* SrNi3Rh3As4 [P-6m2]: LDA shear modulus 67 GPa, Young's modulus 179 GPa
* Pt4Bi3Sb5 [P1]: r2SCAN density 11.61 g/cm³, energy above competing phases 15 meV/atom, cohesive energy 3.94 eV/atom, states at Fermi level 0.15 per eV per atom
* ordered W0.8Mo0.2 [I4/m]: r2SCAN magnetic moment 0.0 μB per atom
* Na2Ba4Ca3MgB6N12 [C2/m]: HSE06 calculated band gap with spin-orbit coupling 3.49 eV
* CsRbNaFeF6 [F-43m]: r²SCAN+U shear modulus 25 GPa, Young's modulus 63 GPa
* Al2Se3 [P6_1]: r2SCAN formation energy -1.0 eV per atom; vs observed: Al2Se3 (phase not stated): formation enthalpy -129 kcal/mol (298 K)
* CsCu5O3 [R-3m]: r²SCAN+U+rVV10 volume 21 Å³ per atom
* Rb3Sc8S12(001) slab [C2/m]: r2SCAN surface energy 0.4 J/m²
* Cs12Ag5Bi6CuBr36 [C2/m]: HSE06 formation energy -1.2 eV per atom
* TiNbN2 [C2/m]: r2SCAN density 6.91 g/cm³, energy above competing phases 84 meV/atom, cohesive energy 6.73 eV/atom, states at Fermi level 0.33 per eV per atom
* Ba4Nb6O13 [P4mm]: r2SCAN volume 15 Å³ per atom
* RuB [P-6m2]: PBEsol bulk modulus 333 GPa; vs observed: bulk modulus 261 GPa (powder)